compound & symmetry & case & method & theoretical E$_g$ [eV] & experimental value \\
\hline
TlSbF$_6$ & R$\bar{3}$, #148 & at the lattice parameters of TlUF$_6$ & DFT-PBEsol & 4.33 & - \\
Cs$_2$GeCl$_3$Br & I4mm, #107 & - & B3LYP & 2.86 & - \\
Rb$_2$O & Fm$\bar{3}$m, #225 & at the lattice parameters of K$_2$O & DFT-r2SCAN & 2.46 & - \\
BaSrY2O5 & P-1 & - & DFT-HSE06 & 4.59 & - \\
CaF$_2$ & Fm$\bar{3}$m, #225 & uniaxial strain ε = -0.5% along [111] & DFT-HSE06 & 9.36 & unstrained CaF2 (Fm-3m): band gap 12.0 eV (298 K) \\
PtSi$_2$O$_4$ & P2$_1$/c, #14 & - & MS0 & 1.20 & - \\
TaHgCu & P4/nmm, #129 & at the lattice parameters of TaAgCu & DFT-PBEsol & 0.00 & - \\
LaLuAu2O6 & R32 & - & DFT-HSE06 & 0.00 & - \\
Mg$_2$MnCl$_6$ & C2/m, #12 & AFM, alternating (110) planes & DFT (LDA) & 2.01 & - \\
ThNI & - & sheet & PBEsol+SOC & 2.39 & - \\
Pb$_4$SnSTe$_4$ & I4/mmm, #139 & -2.4% strain along the [001] axis, no transverse cell relaxation & DFT-HSE06 & 0.59 & - \\
HfNbCGe & P$\bar{3}$m1, #164 & (11$\bar{2}$0) biaxial strain, ε = -2.4% & DFT-PBEsol & 0.00 & - \\
Mg$_2$PbCl$_6$ & P$\bar{3}$1m, #162 & - & DFT-r2SCAN & 4.71 & - \\
SnO$_2$ & C2/m, #12 & at the lattice parameters of PbO$_2$ & DFT-HSE06 & 1.70 & unstrained SnO2 (rutile, P42/mnm): band gap 3.7 eV \\
Cu$_3$Ga$_2$Sb & P4/mmm, #123 & - & DFT-PBEsol & 0.00 & - \\
Hf2Ge & I4/mcm & +3% uniaxial strain along [110] & WC & 0.00 & unstrained Hf2Ge (I4/mcm): band gap 0 eV (metallic, no gap) \\
Hf$_4$GaO$_8$ & F$\bar{4}$3m, #216 & - & HSE12 & 0.00 & - \\
Ge$_2$Sb$_2$Se$_5$ & Cm, #8 & uniaxial strain ε = +1.5% along [100] & GW (G0W0 from HSE06) & 0.33 & - \\
Ge7Se6Te & C2/m & at 1.5 GPa & DFT-PBEsol & 0.00 & - \\
PbLaAgSe3 & P21/m & - & DFT-HSE06 & 2.00 & - \\
WMo$_3$S$_6$Se$_2$ & Imm2, #44 & [001]–[100] shear strain: +1.8% & DFT-HSE06 & 1.18 & - \\
Gd2CoAl4Ge2 & I4/mmm & - & DFT-r2SCAN & 0.00 & - \\
Ga$_6$PSb$_5$ & Pmmm, #47 & - & DFT (LDA) & 0.00 & - \\
RuLaBa$_2$O$_6$ & R$\bar{3}$ & uniaxial [0001] strain of +2% & PBEsol+DMFT & 1.36 & - \\